DFT results

Formula  Space group  System  observed  Method  Remark  Result
rhombohedral Ca3SiGe5  R3  (0001) biaxial strain, ε = -2.4%  -  PBE+D3(BJ)  -  average DOS within approximately ±0.2 eV of the Fermi level 0.100 states/eV per atom; strain energy 10.95 meV per atom; average in-plane stress (σxx + σyy)/2 (tensile > 0) -3.408 GPa
rhombohedral CuCrS2  R3m  (0001) biaxial strain, ε = +3%  unstrained CuCrS2 (R3m): ordered moment 2.37 μB (for Cr, by neutron diffraction)  r2SCAN meta-GGA  -  largest local magnetic moment (spin contribution) 3.098 μ_B; strain energy 14.78 meV per atom; average in-plane stress (σxx + σyy)/2 (tensile > 0) 4.794 GPa
rhombohedral Li2TaNbO6  R3  external pressure of 6 GPa  -  DFT (PBE)  doubtful  CBM effective mass 1.47 m0
C  -  2D slab, in-plane uniaxial ε = +2%, ⊥ shortest lattice translation, other dimensions kept constant  -  PET-OMAD-S (machine-learned potential)  without LO-TO splitting  ω_max(Γ) 1530 cm-1
Ba2PSbS6  Fm-3m  -  -  PET-OMAD-S (machine-learned potential)  -  isotropic shear modulus μ (Hill approximation) 37.52 GPa; VRH-averaged elastic modulus E 94.83 GPa; stiffness matrix element C11 134.9 GPa; stiffness matrix element C12 32.80 GPa; stiffness matrix element C44 30.48 GPa
monoclinic BiSb3SeTe5  Cm  (100) biaxial strain, ε = +1.2%  -  r2SCAN+D3(BJ)  doubtful: the gap is so narrow that the bands may be crossed or inverted  calculated band gap 0.07 eV
trigonal HfSnS3Se  P3m1  -  -  optB86b-vdW  -  calculated band gap 0.56 eV
orthorhombic WRuO4  Cmmm  (010) biaxial strain, ε = +2%  -  DFT (PBE)  -  average volume per atom 11.4 Å³/atom
orthorhombic Ta2O5  Cmmm  (001) biaxial strain, ε = -3%  -  PET-OMAD-S (machine-learned potential)  -  strain energy 49.28 meV per atom; average in-plane stress (σxx + σyy)/2 (tensile > 0) -20.86 GPa
monoclinic PdNi3Ge4  Pm  -  -  PW91  -  average DOS within approximately ±0.2 eV of the Fermi level 0.294 states/eV per atom
tetragonal CdSnSSe  P4/mmm  external pressure of 2 GPa  -  DFT (PBE)  -  volume change -3.171 %
GaTe  -  2D slab, isotropic in-plane strain of +1.5%  -  DFT (PBEsol)  -  lowest ω_opt(Γ) (< 0 if imaginary) 43.15 cm-1